Computed values

CoIr2NiSi4 (Pm, no. 6), pressure: 12 GPa
functional: PBE
volume: 12.5 Å³ per atom

CdSn5Se6 (Cmm2, no. 35)
functional: LDA
volume: 25.8 Å³ per atom

zinc-blende Si0.5Ge0.5
functional: SevenNet-0 (machine-learned potential)
volume: 21.9 Å³ per atom

LaTiO3 (lanthanum titanium trioxide) (P3m1, no. 156)
functional: MACE-MPA-0 (machine-learned potential)
volume: 13.6 Å³ per atom
expt.: LaTiO3 (Pm-3m): volume 12.05 Å³/atom (diffraction)

ordered Zr0.25Ti0.75O2 (P2, no. 3), -1.6% uniaxial deformation along [001]
functional: MACE-MPA-0 (machine-learned potential)
volume: 11.1 Å³ per atom

Ga2NSb (R3m, no. 160)
functional: PBEsol
volume: 17.9 Å³ per atom

Ni3Sb (R-3m, no. 166)
functional: PET-OMat-S (machine-learned potential)
volume: 14.5 Å³ per atom
expt.: Ni3Sb (Pmmn): volume 13.02 Å³/atom (diffraction)

ordered In0.5Ga0.5As (P3m1, no. 156), (0001)-plane biaxial strain: -1.5%
functional: revTPSS
volume: 25.1 Å³ per atom

Hf2ZrNbO8 (Pmm2, no. 25)
functional: PBEsol
volume: 10.7 Å³ per atom

PdNiIn3 (P3m1, no. 156)
functional: PBEsol
volume: 18.5 Å³ per atom

CsCl-type caesium bromide
functional: PET-MAD-S 1.6 (machine-learned potential)
volume: 40.4 Å³ per atom

AlB3P4 (P-43m, no. 215), +1.5% uniaxial deformation along [111]
functional: GFN1-xTB (tight binding)
volume: 14.5 Å³ per atom